First-principles data

## hexagonal Ni2In (P63/mmc, No. 194)
GGA-PBEsol results
cell volume per atom: 13 Å³/atom
experiment: volume 13.56 Å³/atom (diffraction)

## CdMnS2 (Cm, No. 8), [010] axis strained uniaxially by -0.8%
GGA-PBEsol results
magnetic moment: 0.0 μB per atom

## L12 TaRh3 (Pm-3m)
GGA-PBEsol results
K0: 293 GPa

## α-Mg3Sb2, +1% (11-20) biaxial strain, out-of-plane dimension fixed
r²SCAN results
remark: without LO-TO splitting
highest optical phonon frequency at Γ: 247 1/cm

## Rb2VPAs (Immm, No. 71)
GGA-PBEsol results
magnetic moment: 0.4 μB per atom

## Mn2FePtNi12 (Pmmm, No. 47), (010) plane strained biaxially by +2%
GGA-PBEsol results
magnetic moment: 1.1 μB per atom

## SrPb2TeO6 (Fm-3m, No. 225)
HSE06@PBE results
calculated bandgap: 3.5 eV

## rock salt BaO
GGA-PBE results
calculated bandgap: 2.1 eV
experiment: band gap 4.2 eV (single crystal)